When a (110) slab of platinum (Pt) (slab thickness = 4.2 Å) is calculated with r2SCAN, the work function Φ is 5.32 eV. In the lab, the (110) surface of Pt (Fm-3m) shows a work function of 5.4 eV ((110) face).

We ran MACE-MPA-0 (machine-learned potential) on As2In4PSb in Pmm2, No. 25 and found that its volume is 30.3 Å³ per atom.

We ran PBEsol on a (110) slab of bcc indium (slab thickness = 7.9 Å) and found that its mean nearest-neighbour distance is 3.212 angstrom, its vertical distance between the film's topmost and bottommost nuclei is 5.236 angstrom and its smallest interatomic separation is 3.212 angstrom.

We ran PBE+D3(BJ) on antimony telluride (Sb2Te3) in Pnma, No. 62 and found that its volume is 31.7 Å³ per atom. When Sb2Te3 (R-3m) is measured, the volume is 31.97 Å³/atom (302 K, diffraction).

When a (110) slab of AlGaTi2 in Pmmm, No. 47 (slab thickness = 4.6 Å) is calculated with PET-OMat-S (machine-learned potential), the surface energy is 1.54 J/m^2.

When NiSi2Ti in Pmmn, No. 59 is calculated with LDA (remark: doubtful: it includes the strain energy of another functional's geometry), the formation energy is -0.59 eV/atom.

We ran HSE06 on a (010) slab of SSb2Te2 in C2/m, No. 12 (slab thickness = 8.3 Å) (remark: doubtful: the cells may differ in a second way, such as a distortion that only some of them made, so their differences needn't come from the stated change) and found that its E_vac − E_CBM is 3.83 eV.

When an arsenic substitutional on sulfur (AsS) (site 3 of 3) in Lu4OS5 in C2, No. 5 (20% As-doped) is calculated with PBEsol+D3(BJ), the M_tot per cell is 0.938 μ_B and the largest atomic spin magnetic moment is 0.519 μ_B.

We ran r2SCAN on a neutral Pd vacancy in PdTe2 in Pa-3 (24-atom cell, Te-rich) (remark: doubtful: it includes the strain energy of another functional's geometry) and found that its formation energy is 0.23 eV.

We ran LDA on an ultrathin sheet of titanium oxybromide (TiOBr) in Pmmn, No. 59 (1-layer-thick film) and found that its average DOS within approximately ±0.2 eV of the Fermi level is 0.522 states/eV per atom.

We ran rev-vdW-DF2 on an ultrathin sheet of GeS3Se3Sn5 (remark: doubtful) and found that its E_vac − E_CBM is 3.50 eV.

We ran PBE on Br6Cs2MgTi in P-3m1, No. 164 (remark: doubtful: the cell and its end members may not have kept one structure) and found that its enthalpy of mixing ΔH_mix from the P63/mmc end members CsTiBr3 and CsMgBr3 is 19.15 meV per atom.

When GeHfO8TiZr in P2, No. 3 is calculated with PBE (remark: doubtful), the me* is 1.37 mₑ.

We ran PBE on a (110) slab of Li2PtSb in F-43m, No. 216 (slab thickness = 18.0 Å) and found that its work function Φ is 4.01 eV.

When IrPtGe2 in Pmn21 is calculated with PBE (remark: doubtful: it includes the strain energy of another functional's geometry), the formation energy is -0.39 eV/atom.

We ran r2SCAN+rVV10 on a neutral vacant chromium site (VCr) in C2CrTi in R-3m, No. 166 (28-atom simulation cell) and found that its average DOS within approximately ±0.4 eV of the Fermi level is 0.472 states/eV per atom.